DFT results

SnGe2O6 [P42/mnm, no. 136] by PBEsol -> total magnetic moment per atom 0.00 Bohr magnetons per atom
RhTh2Si3 [Fmmm, no. 69] by r2SCAN -> atomic volume 20.6 Å³/atom
PtUAs [P63/mmc, no. 194] by r2SCAN -> mass density 13.41 g cm⁻³, crystal binding energy relative to isolated atoms 5.68 eV per atom, DOS at EF 0.702 per eV per atom
MnPa2Si4 [Amm2, no. 38] by r2SCAN (remark: the magnetic order is undecided) -> maximum magnetic moment on an individual atom 2.01 Bohr magnetons, saturation magnetization 0.12 T, spin polarization ratio at the Fermi energy (absolute value) 19 %, E(lowest non-FM order) − E(FM) 2.2 meV per magnetic atom
silicon-II by PBE -> calculated bandgap energy 0.00 eV [experimental value: Si (Fd-3m): band gap 1.12 eV (298 K)]
PbMgOCl2 [C2/m] by r2SCAN -> atomic volume 20.3 Å³/atom
MoBiF6 [Fm-3m, no. 225] by r2SCAN -> total magnetic moment per atom 0.38 Bohr magnetons per atom
rhombohedral iron(III) fluoride [R-3c, no. 167] by HSE06 -> calculated bandgap energy 5.46 eV
CdPtScLi [F-43m, no. 216] by r2SCAN -> formation enthalpy -0.68 eV per atom
PbFCl-type NdSF by HSE06 (remark: 4f levels left out) -> calculated bandgap energy 2.07 eV [experimental value: optical gap 2.6 eV (tetragonal, PbFCl type, diffuse reflectance)]
erbium trihydride [Fm-3m, no. 225] by r2SCAN -> formation enthalpy -0.63 eV per atom [experimental value: ErH3 (P-3c1): formation enthalpy -58 kcal/mol (298 K)]
RbSb2O5F [I41md, no. 109] by r2SCAN+rVV10 -> atomic volume 15.1 Å³/atom
Ti2CuZn [Fm-3m] by r2SCAN -> formation enthalpy -0.14 eV per atom
GaSr3P3 [Cmce, no. 64] by r2SCANh -> total magnetic moment per atom 0.00 Bohr magnetons per atom
La2GeI2 [R-3m, no. 166] by r2SCAN+rVV10 -> mass density 5.35 g cm⁻³, formation energy with respect to competing phases -16 meV per atom, crystal binding energy relative to isolated atoms 4.58 eV per atom
MgZnTe2 [I-42d] by DD-r2SCANH with spin-orbit coupling -> lowest direct band-to-band transition energy minus band gap in DD-r2SCANH 0.00 eV
Li3SCl [R3m, no. 160] by HSE06 -> calculated bandgap energy 4.68 eV
Sn3MgBr8 [R-3m, no. 166] by r2SCAN+rVV10 (remark: the crystal is unstable) -> reaction energy for loss of bromine as a solid 1.12 eV per Br atom
TaSnO2F3 [P-1, no. 2] by r2SCAN+rVV10 -> formation enthalpy -2.84 eV per atom
Ti2Lu2BS3 [P-3m1, no. 164] by PBE -> bulk elastic modulus 115 GPa
Co2AcAs2 [I4/mmm, no. 139] by r2SCAN -> maximum magnetic moment on an individual atom 1.00 Bohr magnetons, saturation magnetization 0.25 T, spin polarization ratio at the Fermi energy (absolute value) 14 %, E(lowest non-FM order) − E(FM) 2 meV per magnetic atom
Na2AgH3 [Cmc21] by r2SCAN -> total magnetic moment per atom 0.00 Bohr magnetons per atom
AuAgCs2 [Fm-3m, no. 225] by r2SCAN+rVV10 -> mass density 6.14 g cm⁻³, crystal binding energy relative to isolated atoms 2.22 eV per atom
MnFeSe2 [Ibam] by r2SCAN -> maximum magnetic moment on an individual atom 4.08 Bohr magnetons, saturation magnetization 0.12 T, E(lowest non-FM order) − E(FM) -303 meV per magnetic atom
Co2WTa2B4 [C2/m, no. 12] by PBE -> calculated bandgap energy 0.00 eV
LuScF6 [I-4m2] by HSE06 -> formation enthalpy -4.12 eV per atom
cinnabar (mercury sulfide) [P3221, no. 154] by r2SCAN+rVV10 -> formation enthalpy -0.24 eV per atom [experimental value: formation enthalpy -58.2 kJ/mol (298 K, red form)]
InCs5Te4 [I-4, no. 82] by HSE06 -> calculated bandgap energy 2.26 eV
SrPbHf2O6 [R3] by HSE06 -> calculated direct gap Eg^dir 4.54 eV
Ho5Tl3 [I4/mcm] by PBE -> formation enthalpy -0.30 eV per atom
ReCs2I6 [Fm-3m, no. 225] by r2SCAN -> mass density 5.12 g cm⁻³, formation energy with respect to competing phases -51 meV per atom, crystal binding energy relative to isolated atoms 2.73 eV per atom
sodium metavanadate [R-3c, no. 167] by r2SCAN -> atomic volume 10.1 Å³/atom [experimental value: NaVO3 (Cc): volume 13.74 Å³/atom (diffraction)]